DFT results

nickel phosphorus triselenide [C2/m], under biaxial strain of +3.6% in the (001) plane | rVV10 (remark: not the ground state) | theoretical E_gap: 0.0 eV; vs experiment: unstrained NiPSe3 (C2/m): optical gap 1.2 eV
Rb2PbI4 [C2/m] | HSE | lowest optical-branch frequency at the BZ center (negative for an imaginary mode): 31.24 1/cm
BaSr2AlO [P4/mmm], keeping the BaSr2InO lattice | SOGGA | density of states N(E) averaged over approximately E_F ± 0.2 eV: 0.845 states/eV per atom
TaV2C3 [P-6m2] | HSE | density of states N(E) averaged over approximately E_F ± 0.4 eV: 0.258 states/eV per atom | degree of spin polarisation around E_F: 10.47 % | max. atomic spin moment m_s: 0.868 μB
Zn2Sb2O7 [C2/c], keeping the Zn2V2O7 lattice | DD-RSH-CAM+SOC | theoretical E_gap: 4.4 eV
beta-gallium mononitride, at 12 GPa | PET-OMAD-S (machine-learned potential) | mean atomic volume: 11 Å^3/atom; vs experiment: GaN (P63mc) at ambient pressure: volume 11.52 Å³/atom (diffraction)
LaGeS [P4/nmm] | optB88-vdW | density of states N(E) averaged over approximately E_F ± 0.2 eV: 0.481 states/eV per atom
CdZn3SeTe3 [Amm2] | PBEsol+D3(BJ) | mean atomic volume: 27 Å^3/atom
Pb2MnTeO6 [Fm-3m] | HSE12 (remark: not the ground state; doubtful) | harmonic average of the effective mass of holes over crystal directions: 0.818 m_e
TaNi5 [Cmmm], under biaxial strain of -2.25% in the (001) plane | HISS | density of states N(E) averaged over approximately E_F ± 0.2 eV: 0.393 states/eV per atom | energy relative to the unstrained structure: 12.66 meV atom⁻¹ | mean in-plane stress σ_∥ (positive = tensile): -8.136 GPa
HfZrS4 [P-3m1], +2.25% biaxial strain in the (0001) plane, other dimensions held | B3PW91 | theoretical E_gap: 2.2 eV
Cu3AgCl4 [I-42m], (001)-plane biaxial strain: +1.6%, cell clamped out of plane | HSE (remark: without LO-TO splitting) | ω_max(Γ): 213 1/cm
ScMnCo4 [F-43m] | r2SCAN+rVV10 | ΔH_f: -0.3 eV per atom
MnTe [P63mc], on the lattice of CdTe | GGA-PBEsol | magnetic moment: 2.5 Bohr magnetons per atom
RbIBrCl [R3m] | HISS | theoretical E_gap: 3.4 eV
BaMn2Bi2 [I4/mmm], at 1.5 GPa | r²SCAN | a: 4.458 Å | lattice constant c: 14.54 Å | volumetric mass density: 7.643 g cm⁻³ | mean nearest-neighbor separation: 2.990 Å | minimum distance from Mn to its nearest neighbors: 2.815 Å | maximum first-shell bond length around manganese: 3.152 Å; vs experiment: BaMn2Bi2 (ThCr2Si2-type tetragonal, I4/mmm) at ambient pressure: a = 4.49, c = 14.687 Å (300 K, powder XRD)
Ga3AlAsSb2P [Pm] | r²SCAN | mean atomic volume: 25 Å^3/atom
Hf2Nb2NiPd [P4mm] | GGA-PBEsol | mean atomic volume: 17 Å^3/atom
AgZn2InSe4 [I-42m], (001)-plane biaxial strain: -4.5%, cell clamped out of plane | r²SCAN | energy relative to the unstrained structure: 43.74 meV atom⁻¹ | mean in-plane stress σ_∥ (positive = tensile): -6.830 GPa
CaN2Cl2 [C2/m] | evGW@r2SCAN | theoretical minimum direct energy gap: 11.19 eV
Ti3Sn [Pm-3m], ε_[111] = -0.5%, uniaxial | GGA-PBEsol | density of states N(E) averaged over approximately E_F ± 0.2 eV: 1.455 states/eV per atom | energy relative to the unstrained structure: 0.299 meV atom⁻¹ | σ (uniaxial, tension positive): -1.120 GPa
Ba4GeP [P4/mmm] | GGA-PBEsol | mean atomic volume: 38 Å^3/atom
K2Ba2BiSb [P-4m2], under biaxial strain of -2.25% in the (100) plane | r2SCAN+D3(BJ)-ATM | lowest optical-branch frequency at the BZ center (negative for an imaginary mode): 29.31 1/cm | direction-averaged optical dielectric constant: 5.811 | n_avg (long-wavelength limit, mean over directions): 2.411
Mg3CdTe3S [R3m] | DFT-LDA | mean atomic volume: 30 Å^3/atom